TiSiC2 [P-4m2, tetragonal]
functional: GW (G0W0 from PBE)
calculated band gap: 1.18 eV

TaGeSi [P3_212, trigonal], (0001) slab, t_film = 11.1 Å
functional: PBE
surface energy: 2.04 J/m2

TaMoS3Se [P3m1, trigonal], As incorporated on the S sublattice (site 3 of 3), with 8.33% arsenic
functional: RPBE
remark: doubtful: the average over energy may be far from the value at the Fermi level itself, and can even change the other way
density of states within about 0.4 eV of the Fermi level: 0.380 states/eV per atom

α-cristobalite SiO2, (001) slab, t_film = 8.8 Å
functional: LDA
electron affinity: 4.81 eV
experiment: SiO2 (amorphous): electron affinity 0.9 eV (298 K)

Na2ZnS2 [Ibam, orthorhombic], neutral antisite Zn on the Na sublattice, vs. pure elements, 30 atoms/cell
functional: PBE
formation energy: 2.60 eV

ilmenite-type MgGeO3 [R-3, rhombohedral], (11-20) slab, t_film = 4.9 Å
functional: LDA
calculated smallest direct gap: 2.832 eV
experiment: bulk MgGeO3 (Pbca): optical gap 5.68 eV (polycrystal, 295 K, diffuse reflectance)

MgO [Pm-3n]
functional: SevenNet-l3i5 (machine-learned potential)
formation energy: -2.57 eV/atom
experiment: MgO (fcc, Fm-3m): formation enthalpy -143.84 kcal/mol (298 K)

TiMoS4 [P-6m2, hexagonal], Se incorporated on the S sublattice (next to 3 Ti), substituted fraction x = 1/16
functional: PBE+D3(BJ)
substitution energy: 0.49 eV

ordered W0.5Mo0.5 [Cmmm, orthorhombic], (010) slab, t_film = 11.1 Å
functional: PBE
work function: 4.61 eV

TiSn3S4TeSe3 [R3m, rhombohedral]
functional: PET-OMat-S (machine-learned potential)
bulk modulus: 35 GPa

Sb4PTe5, sheet, far pair
functional: PBE
remark: doubtful
work function: 5.13 eV

wittichenite (Cu3BiS3), I incorporated on the S sublattice (site 2 of 3), substituted fraction x = 1/12
functional: revPBE+D3(BJ)
remark: doubtful: it includes the strain energy of another functional's geometry
substitution energy: 0.95 eV

MgGaN [P4/nmm, tetragonal], (100) slab, t_film = 7.9 Å
functional: SevenNet-l3i5 (machine-learned potential)
surface energy: 0.80 J/m2

WTe2, Mo incorporated on the W sublattice in a sheet, substituted fraction x = 1/12
functional: PBEsol
electron affinity: 3.59 eV

PtGa4 [Ccce, orthorhombic], (110) slab, t_film = 10.1 Å
functional: PBEsol
mean distance to the nearest neighbour: 2.501 Å
distance between the film's outermost nuclei: 7.894 Å
shortest distance between two atoms: 2.464 Å

Mg2ZnS3 [I-4m2, tetragonal]
functional: PBEsol
density: 2.720 g/cm³
mean distance to the nearest neighbour: 2.389 Å
mean distance from Mg to its 4 nearest neighbours: 2.435 Å